Simulation summary

## C2BrNO [P-1]
r2SCAN+D3(BJ) results
frequency of the lowest Γ-point optical mode (negative values denote imaginary frequencies): 37.10 cm⁻¹

## Cu2In3 [P-3m1, trigonal]
HSE06 results
remark: without LO-TO splitting
ω_max(Γ): 163 cm⁻¹

## Ti2N2O [I4/mmm, tetragonal]
TM results
remark: doubtful
directional harmonic mean hole mass ⟨1/mh*⟩⁻¹: 0.540 m_0

## LiAl2 [Fm-3m]
GGA-PBEsol results
density of states within about 0.2 eV of the Fermi energy: 0.371 states/eV per atom
average electron speed at the Fermi level: 11.06 10⁵ m/s

## Y5ScSe3S3 [Cm, monoclinic]
AM05 results
remark: doubtful: it includes the strain energy of another functional's geometry
Sc2SeS–Y2SeS mixing energy (R3m endmembers as reference): 15.80 meV per atom

## CrGeF6 [R-3, rhombohedral]
HSE06 results
remark: doubtful: it includes the strain energy of another functional's geometry
E_form: -2.63 eV/atom

## rock-salt titanium nitride [Fm-3m, cubic]
r²SCAN results
lattice constant a: 4.232 Å
density ρ: 5.420 g cm⁻³
average nearest-neighbor distance: 2.116 Å
min. Ti–1NN distance: 2.116 Å
largest Ti–ligand distance in the first coordination shell: 2.116 Å
observed: a = 4.235 Å (powder X-ray diffraction), density 5.4 g/cm³ (cubic (fcc))

## Ta3Ru [P4/mmm]
r²SCAN results
phonon-limited basal-plane resistivity at 300 K: 6.946 uOhm cm
phonon resistivity ρph parallel to c at T = 300 K: 12.29 uOhm cm
electron-phonon coupling parameter: 0.203
mean free path le of conduction electrons at 300 K: 17.20 nm

## Rb4CsH5 [R-3m, rhombohedral]
TM results
E_form: -0.22 eV/atom

## KTlTeSe4 [Cm, monoclinic]
r²SCAN results
atomic volume: 30.5 A^3/atom

## Ta7In [Fm-3m, cubic]
PET-MAD-S 1.6 (machine-learned potential) results
remark: doubtful: the cell is unstable against strain in DFT
elastic stiffness coefficient c11: 124.9 GPa
elastic stiffness coefficient c12: 179.5 GPa
elastic stiffness coefficient c44: 59.85 GPa

## FeIr3 [P4/mmm, tetragonal]
BLYP results
atomic volume: 14.7 A^3/atom

## beryllium acetylide [P4_2/mnm, tetragonal]
AFQMC results
energy of cohesion: 5.470 eV/atom

## In3Sn2PbSb3 [R3]
HSE06 results
atomic volume: 29.8 A^3/atom

## TiPb2O6 [P-31m, trigonal]
r²SCAN results
remark: doubtful: two programs disagree under PBEsol
static relative permittivity: 73.4

## TiCoSi [P4/nmm, tetragonal]
r²SCAN results
lattice constant a: 3.603 Å
cell parameter along the c axis: 6.069 Å
density ρ: 5.686 g cm⁻³
average nearest-neighbor distance: 2.397 Å
average distance from Ti to its 9 nearest neighbors: 2.649 Å